First-principles data

Formula & Space group & lab value & Method & Remark & Result \\
\hline
Zr$_{3}$GeO$_{8}$ & I-42m & - & PBE & doubtful: it includes the strain energy of another functional's geometry & formation energy from the elements -2.98 eV per atom \\
Ga3AlO6 & Cm & Al0.5Ga1.5O3 (alloy, monoclinic beta, C2/m): band gap = 5.15 eV (film, XPS energy loss onset) & HSE06@PBE & - & calculated bandgap 4.58 eV \\